First-principles data

We ran DFT (PBEsol) on the (001) surface of Sc2AlN3 (Immm) (9.2 Å film) and found that its E_vac − E_VBM is 3.31 eV. We ran MACE-MPA-0 (machine-learned potential) on Hf substituting for W in tetragonal WSi2 (I4/mmm) (1 in 9) and found that its substitution energy is 0.30 eV. We ran WC on Zn2HfGeO6 (R3) and found that its volume is 10.5 A^3/atom. We ran DFT (PBE) on the (11-20) surface of ordered Sn0.8Ge0.2Se0.2Te0.8 (R3m) (6.6 Å film) and found that its electron affinity is 4.15 eV. We ran r2SCAN meta-GGA on B2 ScAg (Pm-3m) and found that its N(E) within ~0.2 eV of E_F is 0.734 states/eV per atom and its mean carrier speed at the Fermi energy is 5.154 10⁵ m/s. We ran BLYP on a neutral vacant Pt site (5-fold site) in YPt2Si2 (P4/nmm) (30-atom cell) and found that its N(E) within ~0.4 eV of E_F is 0.467 states/eV per atom. When the (010) surface of Pb3Se2Te (P21/m) (6.6 Å film) is calculated with DFT (PBEsol), the electron affinity is 4.09 eV. Experimentally, InP (F-43m) has a formation enthalpy of -88.7 kJ/mol (298 K). When wurtzite InP (P63mc) is calculated with revPBE (remark: doubtful: it includes the strain energy of another functional's geometry), the formation energy from the elements is -0.26 eV/atom. We ran r²SCAN+D3(BJ) on Hg substituting for Ga (site 1 of 3) in ordered Ga1.5Al0.5O3 (R3) (1 in 12) and found that its net μ_spin per cell is 1 Bohr magnetons and its largest atomic spin magnetic moment is 0.181 Bohr magnetons. We ran DFT (PBE) on ordered In4Se0.5S2.5 (P2/m) (remark: doubtful: it includes the strain energy of another functional's geometry) and found that its mixing energy relative to In4Se3 and In4S3 in the Pnnm structure is 0.448 meV/atom. When a (110) film of MgSiN2 (about 10 Å thick (on the ordered crystal's own axes), with Be for the outermost Mg) is calculated with DFT (PBEsol), the computed minimum vertical band gap is 2.810 eV. When the (100) surface of LiSbF2Br2 (Pmn21) (7.8 Å film) is calculated with PBE0@PBE, the computed energy gap is 4.86 eV. When ordered Ga0.25Al0.75P0.25Sb0.25As0.5 (Amm2) is calculated with DFT (PBE), the volume is 24.4 A^3/atom. When Se substituting for Cl in VOCl (Pmmn) (under +1.5% of biaxial strain in the (001) plane, 25% Se) is calculated with PBE0, the net μ_spin per cell is 7 Bohr magnetons and the largest atomic spin magnetic moment is 1.928 Bohr magnetons. When VSe (P63/mmc) is calculated with HSE03 (remark: not the ground state), the total magnetic moment per atom is 1.46 μ_B/atom. We ran DFT-LDA on BaPbTiSnO6 (F-43m) and found that its maximum phonon frequency at Γ (simulation cell) is 803.0 cm⁻¹. We ran DFT (PBEsol) on the (11-20) surface of SnSi4C3Ge2 (P3m1) (5.2 Å film) and found that its mean distance to the closest neighbouring atom is 1.980 angstrom, its slab thickness d between the centres of the outermost atoms is 4.793 angstrom and its smallest interatomic separation is 1.735 angstrom. When Cd substituting for Bi in BiTaN2S (P-6m2) (1 in 6) is calculated with DFT (PBEsol), the substitution energy is -0.08 eV. We ran vdW-DF on the (11-20) surface of NaInSe2 (R-3m) (4.0 Å film) and found that its electron affinity is 3.30 eV. We ran r2SCAN meta-GGA on a film with its surfaces parallel to the (101) planes of Th2Cu (about 9 Å thick, with Zn for the outermost Cu) and found that its N(E) within ~0.2 eV of E_F is 1.258 states/eV per atom. We ran GFN1-xTB (tight binding) on a neutral S-on-Se antisite defect (next to 3 Ti) in TiMoS2Se2 (P3m1) (24-atom cell) (remark: doubtful: it relaxed to a cell whose proportions differ from the given one's by over 8%) and found that its N(E) within ~0.4 eV of E_F is 0.544 states/eV per atom. As measured, SrPd2 (Fd-3m) has a volume of 19.97 Å³/atom (diffraction). We ran r2SCAN meta-GGA on cubic Laves phase SrPd2 and found that its volume is 20.3 A^3/atom. We ran SCAN on the (100) surface of Ge2Si (Pmn21) (7.8 Å film, hydrogen-capped) and found that its E_vac − E_VBM is 4.71 eV. We ran PBE+D3(BJ) on a neutral vacant In site (site 3 of 4) in ordered InTe0.25Se0.5S0.25 (P3m1) (32-atom cell, from the pure elements) and found that its E_form is 2.63 eV. Experiment gives Si (Fd-3m) a volume of 20.02 Å³/atom (diffraction). When diamond cubic Si (Fd-3m) is calculated with PET-OMat-S (machine-learned potential), the volume is 20.4 A^3/atom. We ran DFT (PBEsol) on Si substituting for Ge (next to 1 Au, 3 Pt and 6 Zn) in PtAuZn2Ge2 (R3m) (1 in 8) and found that its substitution energy is -0.10 eV. We ran DFT (PBE) on Hg substituting for In in ordered CuIn0.5Ga0.5O2 (P-3m1) (1 in 4) and found that its net μ_spin per cell is 1 Bohr magnetons and its largest atomic spin magnetic moment is 0.088 Bohr magnetons. When the (110) surface of CsKSnCl6 (F-43m) (11.1 Å film) is calculated with MACE-MPA-0 (machine-learned potential), the surface energy γ is 0.07 J/m^2. In the lab, the (110) surface of Fe (Im-3m) shows a work function of 5.05 eV (bcc, single crystal, (110) face). We ran DFT (PBEsol) on the (110) surface of α-Fe (9.9 Å film) and found that its workfunction is 4.96 eV. When Ga substituting for Zn in ordered Mg0.5Zn0.5SnO3 (R3) (1 in 4) is calculated with PBEsol+D3(BJ), the substitution energy is 0.09 eV. When Sr6Ca5La3 (Pm) is calculated with DFT (PBEsol), the volume is 43.5 A^3/atom. When N substituting for O in Li8ZrO6 (R-3) (16.7% N) is calculated with DFT (PBEsol), the net μ_spin per cell is 1 Bohr magnetons and the largest atomic spin magnetic moment is 0.503 Bohr magnetons.